Calculated properties

r2SCAN gives a Pb2Be2MgS5(100) slab (space group C2/m, #12) (19.3 Å thick layer) a theoretical energy band gap of 0.72 eV. PBEsol predicts that an InPb4Te5(110) slab (space group I4/mmm, #139) (6.4 Å thick layer) has a theoretical energy band gap of 0.00 eV. PBE+D3(BJ) gives WSSe (space group R3m, #160) a theoretical energy band gap of 0.84 eV. When WSSe (R3m) is measured, the optical gap is 1.84 eV (film, 1 layer, photoluminescence band centre). HSEsol predicts that an ordered YSc0.5In0.5N2(11-20) slab (space group R-3m, #166) (6.7 Å thick layer) has a theoretical energy band gap of 1.93 eV. AM05 gives a ScZn2Te3H(11-20) slab (space group P-6m2, #187) (7.8 Å thick layer) a theoretical energy band gap of 0.78 eV. r2SCAN gives Bi3Fe3S8 (space group R-3m, #166) a theoretical energy band gap of 0.00 eV. PBE gives the (0001) surface of β-Si3N4 (space group P63/m) (7.3 Å film) a theoretical energy band gap of 1.88 eV. In the lab, bulk Si3N4 (amorphous) shows a band gap of 5.0 eV (298 K). optB88-vdW predicts that BaPbTi2O6 (space group R3m, #160) has a theoretical energy band gap of 2.43 eV. HSEsol predicts that the (11-20) surface plane of aluminium monoxycarbide (Al2CO) (space group P-6m2, #187) (8.6 Å thick layer) has a theoretical energy band gap of 3.24 eV. PBE predicts that a CoCuSi4(11-20) slab (space group R-3m, #166) (7.7 Å thick layer) has a theoretical energy band gap of 0.00 eV. PBE predicts that an AuCuSn8(010) slab (space group C222, #21) (11.8 Å thick layer) has a theoretical energy band gap of 0.00 eV. LDA predicts that PrTiO3 (space group R-3c, #167) has a theoretical energy band gap of 0.00 eV. LDA predicts that a 2D sheet of ordered GaTe0.25Se0.75 (space group P2/m, #10) (2 layers thick) has a theoretical energy band gap of 1.17 eV. HSE06@PBE predicts that a 2D sheet of Sb2SeTe2 (space group Pm, #6) (3 layers thick) has a theoretical energy band gap of 0.41 eV. As measured, bulk Sb2SeTe2 (alloy, R-3m) has a band gap of 0.42 eV (98 K, FTIR). PBE predicts that the (010) surface of WP2 (space group Cmc21) (22.2 Å film) has a theoretical energy band gap of 0.00 eV. Experimentally, bulk WP2 (Cmc21) has a band gap of 0 eV (a metal, no gap). PBEsol predicts that strontium manganese trioxide (SrMnO3) (space group P63/mmc, #194) (remark: not the ground state) has a theoretical energy band gap of 0.00 eV. When SrMnO3 (4H hexagonal perovskite, P63/mmc) is measured, the band gap is 2.5 eV (film, UV-Vis transmission).